Calculated properties

Crystal & Space group & System & Method & Remark & Calculated min. direct gap [eV] & experimental value \\
\hline
Cs$_2$KMnF$_6$ & Fm$\bar{3}$m, cubic & - & HSE06 & - & 3.70 & - \\
CdGeP$_2$ chalcopyrite & - & at the r2SCAN geometry & G0W0 from r2SCAN & - & 1.70 & band gap 1.72 eV (chalcopyrite, 300 K, direct, undoped) \\
α-MoO$_3$ & - & - & PBE+D3 & D3 may have made this false & 2.74 & MoO3 (orthorhombic alpha-MoO3, Pnma): smallest direct gap 3.2 eV (nanostructure, diffuse reflectance spectroscopy) \\
CsBa2SnS4Cl & P21/c & on the r2SCAN+rVV10 structure & DD-RSH-CAM with spin-orbit coupling & - & 4.72 & - \\
Pb$_3$BiV$_3$O$_{12}$ & Cc, monoclinic & - & HSE06 & - & 3.98 & - \\
Bi4O3(BO3)2 & P21/c & - & PBE+D3 & - & 2.89 & band gap 3.02 eV \\
Ba4B11O20F & Cmc21 & - & PBE & - & 4.97 & - \\
OsO$_4$ & C2/c, monoclinic & - & revPBE & it relaxed far from the starting structure & 3.78 & - \\